Computed values

We ran PBEsol on trigonal Hf5TaGeC3 (P3m1) and found that its enthalpy of formation is -0.58 eV/atom.

When trigonal Ti3S4Te2 (P-3m1) is calculated with optB88-vdW (remark: doubtful: it includes the strain energy of another functional's geometry), the enthalpy of formation is -1.39 eV/atom.

When monoclinic CrRu2Pt6 intermetallic (C2/m) is calculated with LDA (remark: not the ground state; doubtful: it includes the strain energy of another functional's geometry), the enthalpy of formation is 0.03 eV/atom.

When cubic TaMnCoAl intermetallic (F-43m) is calculated with PBEsol, the enthalpy of formation is -0.42 eV/atom.

We ran PET-OMat-S (machine-learned potential) on monoclinic Zn6S3SeTe2 (Cm) and found that its enthalpy of formation is -0.63 eV/atom.

When triclinic C16H22O8 (P-1) is calculated with r2SCAN+D3(BJ), the enthalpy of formation is -0.43 eV/atom.

We ran MS2 on SrSnHf2O6 (P4/mmm) and found that its enthalpy of formation is -3.04 eV/atom.

When rhombohedral In7NAs6 (R3m) is calculated with r²SCAN, the enthalpy of formation is -0.24 eV/atom.

When L21 TiCo2Al is calculated with HSE06 (remark: doubtful), the enthalpy of formation is -0.64 eV/atom. In experiments on it, the formation enthalpy is -220 kJ/mol, or -0.57 eV/atom (powder, 298 K, high-temperature direct synthesis calorimetry).

We ran WC on NaCuZrS3 (Cmcm) (remark: doubtful: it includes the strain energy of another functional's geometry) and found that its enthalpy of formation is -1.33 eV/atom.

When monoclinic Ti4Ni4GeSi3 (Pm) is calculated with LDA (remark: doubtful: it includes the strain energy of another functional's geometry), the enthalpy of formation is -0.89 eV/atom.

When orthorhombic Ti3MoZn2 intermetallic (Cmmm) is calculated with SevenNet-l3i5 (machine-learned potential), the enthalpy of formation is -0.21 eV/atom.

When orthorhombic TiSn2 intermetallic (Fddd) is calculated with PBEsol, the enthalpy of formation is -0.32 eV/atom.

When monoclinic Pd8SbP2 (C2/m) is calculated with r²SCAN, the enthalpy of formation is -0.49 eV/atom.

We ran r²SCAN on Y2PtPd3 (R-3m) and found that its enthalpy of formation is -0.92 eV/atom.

We ran HSE06 on MgCu2GeTe4 (Amm2) (remark: doubtful: it includes the strain energy of another functional's geometry) and found that its enthalpy of formation is -0.32 eV/atom.

We ran PBEsol on CaPbMo2O8 (I-4) and found that its enthalpy of formation is -2.25 eV/atom.

We ran OFR2 on monoclinic AuAsS4 (C2/c) (remark: doubtful: it includes the strain energy of another functional's geometry) and found that its enthalpy of formation is 0.00 eV/atom.

We ran HSE06+D3(BJ) on cubic palladium diselenide and found that its enthalpy of formation is -0.31 eV/atom.

We ran r2SCAN-L on ZrNb2Ti3Ge2Si (Amm2) (remark: doubtful: it includes the strain energy of another functional's geometry) and found that its enthalpy of formation is -0.67 eV/atom.

When MnCu3 (Pm-3m) is calculated with SevenNet-l3i5 (machine-learned potential) (remark: not the ground state), the enthalpy of formation is 0.10 eV/atom.

When monoclinic CuCdGaS3 (copper cadmium gallium sulfide) (Cm) (P1 ordered phase, 57% dissimilar pairs) is calculated with r²SCAN, the enthalpy of formation is -0.72 eV/atom.

We ran SevenNet-0 (machine-learned potential) on monoclinic SnPbGe2 (tin lead germanide) (Cc) and found that its enthalpy of formation is 0.15 eV/atom.

We ran PBEsol on rhombohedral Mg2Mn3S2Te3 (R3m) and found that its enthalpy of formation is -0.42 eV/atom.